Calculations on FeCo2O4 [Fd-3m] with PET-OMat-S (machine-learned potential) yield a volume of 10.0 Å^3/atom.

Calculations on magnesia [P42/mnm, No. 136] with rigid-ion Morse (force field) yield a volume of 12.6 Å^3/atom. Measurements on MgO (Fm-3m) find a volume of 9.35 Å³/atom (300 K, diffraction).

With rev-vdW-DF2, we obtain for 3R-tungsten diselenide a volume of 21.1 Å^3/atom. As measured, WSe2 (P63/mmc) has a volume of 20.26 Å³/atom (diffraction).

Calculations on MnVN [I41md, No. 109] with PET-OMat-S (machine-learned potential) yield a volume of 10.6 Å^3/atom.